- IrOS (P3m1): vdW-DF near-Fermi-level density of states (DOS, window half-width ≈ 0.2 eV) 1.042 states/eV per atom, average electron speed at the Fermi level 1.873 10⁵ m/s
- trigonal Ga2SeTe (P3m1, No. 156), uniaxial strain ∥ [11-20]: +0.8%: HSE06@PBE computed smallest direct gap 0.488 eV [experiment: GaTe0.5Se0.5 (alloy, monoclinic, C2/m): band gap 1.8 eV (nanostructure, photoluminescence)]
- monoclinic AsGa2P (Cm, No. 8): HSE06@PBE computed E_g 1.90 eV [experiment: AsGa2P (alloy, F-43m): band gap 2.0 eV (300 K)]
- gallium nitride, isolated sheet: HSE06@PBE CBM depth below vacuum 2.48 eV